## RbSnBr₃ (rubidium tin bromide) [Pm3̄m]
PBE results
average volume per atom: 40.3 Å³/atom

## Ruddlesden-Popper strontium orthostannate [I4/mmm], -2% (100) biaxial strain
rigid-ion Morse (force field) results
average volume per atom: 14.6 Å³/atom

## Mg2 O3 Zn1 [P3̄m1], +2.4% (0001) biaxial strain
r2SCAN results
average volume per atom: 9.8 Å³/atom

## In4Se3S [P-3m1], P-3m1 order with 17% unlike pairs
r2SCAN+D3(BJ) results
average volume per atom: 28.9 Å³/atom

## Mn2 Nd1 Si2 [I4/mmm], under uniaxial strain of +2.25% in the [110] direction
r2SCAN+rVV10 results
average volume per atom: 16.6 Å³/atom
lab value: unstrained Mn2 Nd1 Si2 (I4/mmm): volume = 16.73 Å³/atom (diffraction)

## Ge1 Pt4 Si3 [Pm], under uniaxial strain of +1% in the [100] direction
PET-OMAD-S (machine-learned potential) results
average volume per atom: 15.2 Å³/atom

## As2 Ga1 In4 P3 [R3m], +2.4% (0001) biaxial strain
PBEsol results
average volume per atom: 26.3 Å³/atom

## Sr2PbTiO6 [Fm-3m]
SevenNet-l3i5 (machine-learned potential) results
average volume per atom: 13.9 Å³/atom

## I2 Mo1 P2 W1 [P6̄m2], at 8 GPa
PBE+D3(BJ) results
average volume per atom: 18.0 Å³/atom

## Au1 Cu1 Sn2 [P3̄m1]
MACE-MPA-0 (machine-learned potential) results
average volume per atom: 21.6 Å³/atom

## InGa2AlAs4 [P-4m2]
PBEsol results
average volume per atom: 24.0 Å³/atom

## Sm3Fe2GeSi2 [Cmcm]
PBE results
average volume per atom: 19.8 Å³/atom